Simulation summary

According to GFN1-xTB (tight binding), ordered WS₁.₅Se₀.₅ [P6̄m2, #187] (P-6m2 order with 15% unlike pairs) (remark: doubtful: it relaxed to a cell whose proportions differ from the given one's by over 8%) has a volume per atom of 17.4 Å³ per atom.
According to GGA-PBEsol, MgCdZnTe₃ [P3m1, #156] has a volume per atom of 31.8 Å³ per atom.
At the GGA-PBE level, Ca₄PdO₆ [R3̄c, #167] shows a volume per atom of 13.0 Å³ per atom.
According to GGA-PBE, CdZn2Te3 [P3m1] (+1% uniaxial strain along [1-100]) has a volume per atom of 31.8 Å³ per atom.
At the GGA-PBEsol level, Ag2Al2SeS3 [C2] (+1.5% biaxial strain in the (001) plane) shows a volume per atom of 21.7 Å³ per atom.
At the GGA-PBEsol level, Cd₃SeTe₂ [C2, #5] (-1.5% biaxial strain in the (001) plane) shows a volume per atom of 28.1 Å³ per atom.
According to r²SCAN, InAg7O4 [R-3m] has a volume per atom of 18.2 Å³ per atom.
According to MACE-MPA-0 (machine-learned potential), TaInS₂ [P6̄m2, #187] has a volume per atom of 21.8 Å³ per atom.
According to PET-OMAD-S (machine-learned potential), rock-salt ZrN [Fm-3m] has a volume per atom of 11.8 Å³ per atom. When it is measured, the volume is 11.99 Å³/atom (diffraction).
According to rigid-ion Morse (force field), TiGeSi₂O₈ [Immm, #71] (-1% biaxial strain in the (100) plane) has a volume per atom of 9.0 Å³ per atom.
According to GGA-PBE, Cr₂TeO₆ [P4₂/mnm, #136] (remark: not the ground state) has a volume per atom of 10.7 Å³ per atom. As measured, Cr2TeO6 (P42/mnm) has a volume of 10.35 Å³/atom (diffraction).
According to SevenNet-l3i5 (machine-learned potential), CaPb₂TeO₆ [Fm3̄m, #225] has a volume per atom of 14.7 Å³ per atom.